Simulation summary

When a (100) slab of HgZn₂SeTe₂ [#44] (6.4 Å thick film) is calculated with HSE06@PBE, the electron affinity (EA) is 3.64 eV.
When a (001) slab of ordered Hf₀.₅Ti₀.₅O₂ [#4] (15.1 Å thick film) is calculated with MS2, the electron affinity (EA) is 1.60 eV.
When the (11-20) surface of TiSiC2 [P63mc] (6.4 Å film) is calculated with GGA-PBE, the electron affinity (EA) is 3.44 eV.
We ran PBE+D4 on an isolated sheet of Al₃InGa₂TeSe₅ (remark: doubtful) and found that its electron affinity (EA) is 3.76 eV.
We ran GGA-PBE on a (11-20) slab of alpha-alane (11.0 Å thick film) and found that its electron affinity (EA) is 4.50 eV.
We ran DFT-LDA on a (11-20) slab of ordered Mg₀.₂₅Zn₀.₇₅O [#156] (8.0 Å thick film) and found that its electron affinity (EA) is 4.39 eV.
When an isolated sheet of HfZrSeS₃O₂ (in-plane strain εxx = εyy = -2%) is calculated with HSE (remark: doubtful), the electron affinity (EA) is 3.64 eV.
We ran PBE0@PBE on an isolated sheet of ordered GeTe₀.₅Se₀.₅ [#26] (2-layer slab) (remark: doubtful: the cells may differ in a second way, such as a distortion that only some of them made, so their differences needn't come from the stated change) and found that its electron affinity (EA) is 3.22 eV.
As measured, the (110) surface of ZnS (F-43m) has an electron affinity of 3.8 eV ((110) face, photoemission ionisation energy minus band gap). When a (110) slab of cubic zinc sulphide (3.8 Å thick film) is calculated with r²SCAN, the electron affinity (EA) is 2.99 eV.
When an isolated sheet of BiSbTe₃ [#10] (2-layer slab) is calculated with r2SCAN+D4, the electron affinity (EA) is 4.25 eV.
When a (100) surface slab of ZrO₂ (zirconium dioxide) (approx. thickness 8 Å, S instead of the outermost O) is calculated with HSE06@PBE, the electron affinity (EA) is 4.65 eV.
We ran GGA-PBEsol on a (110) slab of half-Heusler YNiBi (9.0 Å thick film) and found that its electron affinity (EA) is 3.22 eV.
We ran PBE+D3(BJ) on the (11-20) surface of In2PSb [R3m] (8.8 Å film) and found that its electron affinity (EA) is 3.87 eV.
We ran GGA-PBEsol on a (11-20) slab of ordered Sn₀.₂₅Si₀.₇₅ [#156] (8.0 Å slab, dangling bonds saturated with H) and found that its electron affinity (EA) is 3.29 eV.
When an isolated sheet of bulk Janus 3R-MoSSe (2-layer slab) is calculated with GGA-PBE (remark: doubtful), the electron affinity (EA) is 3.62 eV.
When PbSe (Fm-3m) is measured, the electron affinity is 4.2 eV. When an isolated sheet of PbSe (lead selenide) [#63] (1 ML) is calculated with GGA-PBE, the electron affinity (EA) is 3.18 eV.
Experimentally, BN (cubic, F-43m) has an electron affinity of -0.3 eV. We ran rev-vdW-DF2 on an isolated sheet of BN (boron nitride) [#187] (2-layer slab) (remark: doubtful) and found that its electron affinity (EA) is 1.65 eV.
We ran GGA-PBE on a (11-20) slab of CSi₃ [#156] (6.8 Å thick film) and found that its electron affinity (EA) is 4.50 eV.
We ran RPBE on a (11-20) slab of HfSiC₂ [#160] (9.9 Å thick film) and found that its electron affinity (EA) is 2.78 eV.
Measurements on V2O5 (Pmmn) find an electron affinity of 6.46 eV. We ran optB88-vdW on an isolated sheet of beta-vanadium(V) oxide (1 ML) and found that its electron affinity (EA) is 7.33 eV.
When a (11-20) slab of ordered Mg₀.₅Zn₀.₅Se [#156] (8.3 Å thick film) is calculated with PBE+D3, the electron affinity (EA) is 3.69 eV.
We ran revPBE+D3(BJ) on a (010) slab of LiSbSe₂ [#11] (17.2 Å thick film) and found that its electron affinity (EA) is 4.38 eV.
We ran GGA-PBEsol on a (010) slab of InAl₂P₃ (indium aluminum phosphide) [#44] (11.9 Å thick film) and found that its electron affinity (EA) is 4.51 eV.
When an isolated sheet of HfPtS₄ (hafnium platinum sulfide) [#10] (1 ML) is calculated with rev-vdW-DF2 (remark: doubtful: the cell's symmetry or starting geometry may have kept it from a lower structure), the electron affinity (EA) is 5.38 eV.